When Mg3Pd2Ga (space group Fd-3m) is calculated with DFT (r2SCAN), the volume is 17 Å³ per atom. When triclinic C4H8MgN2O8S (space group P-1) is calculated with r²SCAN+rVV10, the volume is 10 Å³ per atom. When monoclinic Tl2Pd2US4 (space group C2/m) is calculated with DFT (r2SCAN), the volume is 23 Å³ per atom. When trigonal Pu3SeI7 (space group P3m1) is calculated with r²SCAN+rVV10, the volume is 42 Å³ per atom. When orthorhombic TiMn2Pt3 (space group Cmmm) is calculated with DFT (r2SCAN), the volume is 15 Å³ per atom. When monoclinic Ti2NbSe4 (space group C2/m) is calculated with DFT (r2SCAN), the volume is 20 Å³ per atom. When monoclinic C5H10F2N2 (space group C2/c) is calculated with r²SCAN+rVV10, the volume is 8 Å³ per atom. Experimentally, it has a volume of 8.59 Å³/atom (100 K, diffraction). When monoclinic SrPd3As2 (space group C2/m) is calculated with DFT (r2SCAN), the volume is 19 Å³ per atom. We ran DFT (r2SCAN) on Sm3OSF5 (space group Pm) and found that its volume is 15 Å³ per atom. When LaCuBN (space group P4/nmm) is calculated with DFT (r2SCAN), the volume is 14 Å³ per atom. When orthorhombic Ca3Pd2Ge3 (space group Cmcm) is calculated with DFT (r2SCAN), the volume is 21 Å³ per atom. When tetragonal Cs2CuCl7 (space group I4/mmm) is calculated with r²SCAN+rVV10, the volume is 28 Å³ per atom.